WSSe, neutral S vacancy defect (site 2 of 3) in a sheet, calculated in a cell of 27 atoms
functional: DFT (PBEsol)
calculated largest energy gap near the Fermi level: 1.179 eV
calculated highest occupied to lowest unoccupied eigenvalue gap: 1.179 eV

zinc-blende AlP (F-43m), neutral P vacancy, 54-atom cell
functional: HSE03
remark: doubtful: the moment doesn't fit the electron count, so bands are partly filled on this k-mesh
calculated largest energy gap near the Fermi level: 1.439 eV
calculated highest occupied to lowest unoccupied eigenvalue gap: 0.000 eV
net spin magnetization integrated over the cell: 0.750 μ_B
largest atomic spin magnetic moment: 0.036 μ_B
experiment: undoped AlP (F-43m): band gap 2.45 eV (300 K, indirect absorption edge)

CsAlO2 (Fd-3m), neutral Al interstitial, 32-atom cell
functional: PBE0@PBE
calculated largest energy gap near the Fermi level: 2.403 eV
calculated highest occupied to lowest unoccupied eigenvalue gap: 2.127 eV
net spin magnetization integrated over the cell: 1 μ_B
largest atomic spin magnetic moment: 0.133 μ_B

tetragonal Rb3TaO8 (I-42m)
functional: DFT (PBEsol)
calculated largest energy gap near the Fermi level: 3.019 eV
calculated highest occupied to lowest unoccupied eigenvalue gap: 3.019 eV

monoclinic ZnPS3 (C2/m), substitutional Bi on the S site (site 1 of 2), 1-in-18 replacement
functional: rev-vdW-DF2
calculated largest energy gap near the Fermi level: 0.519 eV
calculated highest occupied to lowest unoccupied eigenvalue gap: 0.000 eV
experiment: undoped ZnPS3 (C2/m): band gap 3.3 eV (optical absorption)

WS2 (P63/mmc), neutral Li interstitial, 24-atom cell
functional: rev-vdW-DF2
calculated largest energy gap near the Fermi level: 0.802 eV
calculated highest occupied to lowest unoccupied eigenvalue gap: 0.000 eV
experiment: undoped WS2 (2H, P63/mmc): band gap 1.35 eV (single crystal, 300 K, indirect, optical absorption)

BiSbSe2Te, neutral Sb vacancy defect in a sheet, calculated in a cell of 20 atoms
functional: DFT (PBEsol)
calculated largest energy gap near the Fermi level: 0.630 eV
calculated highest occupied to lowest unoccupied eigenvalue gap: 0.000 eV

rhombohedral MgHgS2 (R3m), substitutional Tl on the Hg site, biaxial ε_∥ = +1.5% in (0001) ({111} in cubic indices), 1/7 substitution
functional: DFT-LDA
calculated largest energy gap near the Fermi level: 0.598 eV
calculated highest occupied to lowest unoccupied eigenvalue gap: 0.000 eV

monoclinic Ge2SiN4 (Pm), substitutional Al on the Ge site (site 2 of 4), 1-in-8 replacement
functional: PBEsol+D3(BJ)
calculated largest energy gap near the Fermi level: 2.857 eV
calculated highest occupied to lowest unoccupied eigenvalue gap: 0.000 eV

monoclinic La3LuO6 (Cm)
functional: HSE06 hybrid DFT
calculated largest energy gap near the Fermi level: 5.408 eV
calculated highest occupied to lowest unoccupied eigenvalue gap: 5.408 eV

Cd3ZnS2Te2 (Cmm2), neutral Cd-on-Te antisite, 32-atom cell
functional: PBE0@PBE
calculated largest energy gap near the Fermi level: 2.115 eV
calculated highest occupied to lowest unoccupied eigenvalue gap: 2.115 eV

Si5GeN8 (Pm), neutral N vacancy (site 2 of 8), 28-atom cell
functional: DFT (PBEsol)
calculated largest energy gap near the Fermi level: 1.639 eV
calculated highest occupied to lowest unoccupied eigenvalue gap: 0.512 eV

wurtzite cadmium telluride, neutral Te self-interstitial, calculated in a cell of 36 atoms
functional: HSE06@PBE
calculated largest energy gap near the Fermi level: 1.122 eV
calculated highest occupied to lowest unoccupied eigenvalue gap: 1.122 eV
experiment: CdTe (P63mc): band gap 1.47 eV (film, UV-Vis absorption)

magnesium iodide (MgI2), 2D slab
functional: r2SCAN meta-GGA
calculated largest energy gap near the Fermi level: 4.301 eV
calculated highest occupied to lowest unoccupied eigenvalue gap: 4.301 eV

nickel orthosilicate spinel, substitutional Ga on the Si site, 1-in-4 replacement
functional: MS2
calculated largest energy gap near the Fermi level: 1.702 eV
calculated highest occupied to lowest unoccupied eigenvalue gap: 0.000 eV

monoclinic In3Al2As5 (Cm), substitutional P on the As site (site 2 of 5), 1-in-15 replacement
functional: PBE0@PBE
calculated largest energy gap near the Fermi level: 1.780 eV
calculated highest occupied to lowest unoccupied eigenvalue gap: 1.780 eV

hexagonal beryllium fluoride (BeF2) (P6222), substitutional Cu on the Be site, 1-in-9 replacement
functional: LDA+U
remark: doubtful
calculated largest energy gap near the Fermi level: 3.587 eV

orthorhombic LiC (Immm)
functional: HSE06@PBE
calculated largest energy gap near the Fermi level: 4.597 eV
calculated highest occupied to lowest unoccupied eigenvalue gap: 4.597 eV

HfTiV2O8 (Cm)
functional: DFT (PBEsol)
calculated largest energy gap near the Fermi level: 2.117 eV
calculated highest occupied to lowest unoccupied eigenvalue gap: 0.171 eV

YInScAlO6 (R3), Zn substituting for Al, 1 in 4
functional: DFT (PBEsol)
calculated largest energy gap near the Fermi level: 3.097 eV
calculated highest occupied to lowest unoccupied eigenvalue gap: 0.000 eV

monoclinic sodium cuprate(III) (NaCuO2) (C2/m)
functional: HSEsol
calculated largest energy gap near the Fermi level: 2.399 eV
calculated highest occupied to lowest unoccupied eigenvalue gap: 2.399 eV

beta-tin nitride
functional: PBE0@PBE
calculated largest energy gap near the Fermi level: 1.994 eV
calculated highest occupied to lowest unoccupied eigenvalue gap: 1.994 eV
experiment: Sn3N4 (γ, spinel, Fd-3m): band gap 1.55 eV

monoclinic Cd5S3Se2 (Cm), neutral Se vacancy defect (site 2 of 2), calculated in a cell of 30 atoms
functional: HSE06@PBE
calculated largest energy gap near the Fermi level: 1.459 eV
calculated highest occupied to lowest unoccupied eigenvalue gap: 1.459 eV

MgO (Fm-3m), neutral H interstitial, 32-atom cell
functional: WC
calculated largest energy gap near the Fermi level: 2.069 eV
calculated highest occupied to lowest unoccupied eigenvalue gap: 0.939 eV
experiment: undoped MgO (NaCl type, Fm-3m): band gap 8.0 eV